First-principles data

When zirconium oxide (ZrO2) in Pca21, #29 is calculated with PBE0@PBE, the theoretical minimum direct band gap is 6.791 eV. In experiments on ZrO2 (monoclinic, P21/c), the smallest direct gap is 5.3 eV (electron energy loss spectroscopy).
When Zn2SeTe in R3m, #160 is calculated with LDA, the lowest optical phonon frequency at Γ (imaginary shown as negative) is 43.28 cm^-1.
When Ba2Mn2Sb3Bi in I4mm (+3% biaxial strain in the (001) plane) is calculated with PBE, the maximum local spin moment is 3.867 μB, the strain energy Es is 11.55 meV atom⁻¹ and the mean biaxial stress (tension positive) is 1.913 GPa.
When the mercury cadmium sulfide HgCd3S4 in Cm, #8 is calculated with PBE, the theoretical density is 5.249 g/cm3, the ⟨dNN⟩ is 2.572 Å, the cell length a is 15.54 Å, the cell length b is 4.214 Å, the cell parameter along the c axis is 7.289 Å and the conventional unit cell angle β is 118.0 degrees.
We ran PBEsol on CoNi intermetallic in Pm-3m, #221 and found that its theoretical density is 9.278 g/cm3, its ⟨dNN⟩ is 2.391 Å, its cell length a is 2.761 Å and its average of the 8 shortest interatomic distances from the Ni site is 2.391 Å.
When a two-dimensional crystal of indium monotelluride (InTe) (using the InSe cell parameters) is calculated with PBEsol+D3(BJ) (remark: doubtful), the electron effective mass m* is 0.32 m0.
When K6Cl5Br in Cmmm, #65 is calculated with PET-OMAD-S (machine-learned potential) (remark: without LO-TO splitting), the highest Γ-point phonon frequency is 182 cm^-1.
When PdAg2Cu3Sn2 in Pm (-2.4% uniaxial strain along [100]) is calculated with WC, the electronic density of states near the Fermi level (within about 0.2 eV) is 0.327 states/eV per atom.
We ran r2SCAN on the tungsten vanadium carbide WVC2 in Pmm2, #25 and found that its volume is 9.9 Å³/atom.
We ran PBE on germanium(IV) nitride (Ge3N4) in I-43d, #220 (+1.5% biaxial strain parallel to (111), zero out-of-plane strain) and found that its harmonic average of the effective mass of holes over crystal directions is 1.484 m0.
When Cr2HF in P-4m2, #115 (under 1.5 GPa pressure) is calculated with PBE (remark: not the ground state), the cell length a is 2.819 Å, the cell parameter along the c axis is 5.244 Å, the theoretical density is 4.941 g/cm3, the ⟨dNN⟩ is 1.828 Å, the minimum first-shell distance around Cr is 1.714 Å and the longest Cr bond length in the first coordination shell is 1.714 Å.
We ran LDA on Na2V3S6Te in P-62m, #189 and found that its enthalpy of formation is -1.13 eV atom⁻¹.
When ScAlSi2O7 in C2, #5 is calculated with MACE-MPA-0 (machine-learned potential), the enthalpy of formation is -3.16 eV atom⁻¹.
When beryllium carbide (Be2C) in Fm-3m, #225 (uniaxial ε_[110] = +3%, ε⊥ = 0) is calculated with PBEsol, the strain energy Es is 8.904 meV atom⁻¹ and the uniaxial stress σ (positive in tension) is 13.77 GPa.
When the strontium hafnium ruthenium oxide Sr2HfRuO6 in I4/m, #87 (-1% (100) biaxial strain) is calculated with PBE, the magnetization M is 0.20 Bohr magnetons per atom.
We ran MS2 on cubic perovskite YAlO3 in Pm-3m (remark: doubtful: it includes the strain energy of another functional's geometry) and found that its ΔE relative to R-3c is 102.2 meV atom⁻¹.
When Mn5Ni3Al5 intermetallic in R3m, #160 is calculated with PBE, the enthalpy of formation is -0.11 eV atom⁻¹.
When Cu2PtNiAl4 in P4/mmm is calculated with MACE-MPA-0 (machine-learned potential), the lowest optical phonon frequency at Γ (imaginary shown as negative) is 65.69 cm^-1.
We ran PET-OMat-S (machine-learned potential) on CrTaO4 in Pmn21 (remark: without LO-TO splitting) and found that its highest Γ-point phonon frequency is 789 cm^-1.
We ran PBE on LaPdAl3 in I4mm (remark: without LO-TO splitting) and found that its highest Γ-point phonon frequency is 313 cm^-1.
We ran PBEsol on rock-salt AlSb in Fm-3m and found that its compression modulus is 68 GPa. In experiments on AlSb (zincblende, F-43m), the bulk modulus is 58 GPa.
When h-boron nitride is calculated with LDA, the theoretical minimum direct band gap is 3.391 eV. Measurements on BN (hexagonal (layered), P63/mmc) find a smallest direct gap of 6.42 eV (film, 300 K, photocurrent excitation spectroscopy).
We ran PBE on the gallium vanadium carbide GaVC2 in P3m1, #156 and found that its harmonic average of the effective mass of holes over crystal directions is 0.768 m0.
We ran PET-MAD-S 1.6 (machine-learned potential) on NiZnGa2 intermetallic in P-3m1, #164 and found that its lowest optical phonon frequency at Γ (imaginary shown as negative) is 90.76 cm^-1.